Calculated properties

Rb3BAs2 in C2/c, monoclinic, at 1.5 GPa; DFT-PBEsol (remark: without LO-TO splitting); highest zone-center phonon 997 cm⁻¹
In2Ga2Al3As7 in R3m, rhombohedral; PBE0-1/3+SOC; theoretical smallest direct gap 1.979 eV
ScAs3Se2Te4 in R3m, rhombohedral; BEEF-vdW; electron effective mass 0.10 electron masses
Cd3SnSe2Te2 in Fmm2, orthorhombic; DFT-PBEsol; volume 25.6 Å³ per atom
beta-Mg3As2 in P-3m1, trigonal; BEEF-vdW; theoretical band gap 0.94 eV; vs lab value: Mg3As2 (cubic, Ia-3): band gap 2.6 eV
L10 FePt in P4/mmm, tetragonal; DFT-r2SCAN; volume 13.9 Å³ per atom; vs lab value: volume 13.80 Å³/atom (diffraction)
PbTe in P63/mmc, hexagonal; DFT-HSE06; theoretical band gap 0.43 eV; vs lab value: PbTe (cubic, Fm-3m): band gap 0.31 eV (298 K)
ZnHfO3 in R3c, rhombohedral; SevenNet-l3i5 (machine-learned potential); volume 11.9 Å³ per atom
RuNi3Ge2 in P4mm, tetragonal; DFT-r2SCAN; density 9.346 g/cm³; mean distance to the nearest neighbour 2.362 Å; lattice constant a 3.497 Å; lattice constant c 6.139 Å; mean distance from the Ru site to its 13 nearest neighbours 2.772 Å
W2MnCr3 in Amm2; AM05 (remark: doubtful: it includes the strain energy of another functional's geometry); formation energy 0.10 eV per atom
Cs2Al2P2S in C2/m, monoclinic, +1% biaxial strain in the (001) plane; DFT-PBEsol; energy relative to the unstrained cell 1.303 meV/atom; mean in-plane stress, positive in tension 0.756 GPa
Ta2V3 in Fmmm; DFT-r2SCAN (remark: without LO-TO splitting); highest zone-center phonon 250 cm⁻¹
In2Te in Cmcm, +1% biaxial strain in the (100) plane; HISS+SOC; density of states within about 0.2 eV of the Fermi level 0.277 states/eV per atom; energy relative to the unstrained cell 0.916 meV/atom; mean in-plane stress, positive in tension 0.513 GPa
La6In2NO in Fm-3m, cubic; DFT-PBEsol; shear modulus (Hill average) 42.74 GPa; Young's modulus (Hill average) 107.1 GPa; elastic constant C11 137.6 GPa; elastic constant C12 39.81 GPa; elastic constant C44 39.06 GPa; Poisson's ratio (Hill average) 0.253
L12 ZrRh3 in Pm-3m, cubic, +2.4% biaxial strain in the (111) plane; PET-MAD-S 1.6 (machine-learned potential) (remark: without LO-TO splitting); highest zone-center phonon 201 cm⁻¹
VCo3Al2 in P4/mmm, +1.2% uniaxial strain along [001]; DFT-r2SCAN; volume 11.6 Å³ per atom
MnRuBi4 in P2/m; MACE-MPA-0 (machine-learned potential) (remark: not the ground state); shear modulus (Hill average) 26.17 GPa; Young's modulus (Hill average) 68.25 GPa; Poisson's ratio (Hill average) 0.304; longitudinal speed of sound in a polycrystal 2.936 km/s; transverse speed of sound in a polycrystal 1.559 km/s; elastic Debye temperature 176.2 K
Ga5P4Sb in R3m; DFT-HSE06; theoretical band gap 0.64 eV
RbSr3ZnPAs2 in Pmm2; r2SCANh; volume 35.9 Å³ per atom
Ca3MgCu2 in P4/mmm, +1% biaxial strain in the (100) plane, other dimensions held; DFT-HSE06; density of states within about 0.2 eV of the Fermi level 0.673 states/eV per atom
Ag2CdVTe4 in I-42m, tetragonal, -1.5% uniaxial strain along [001], other dimensions held; DFT-r2SCAN; magnetic moment 0.13 μB per atom
Sc3Se2S2 in C2/m, monoclinic; r2SCAN+D3(BJ); formation energy -2.18 eV per atom
Ca2La2Al3GaSi4 in Cm, monoclinic; DFT-r2SCAN; volume 22.6 Å³ per atom
ScZrRuIr in F-43m, cubic; mBEEF; theoretical band gap 0.00 eV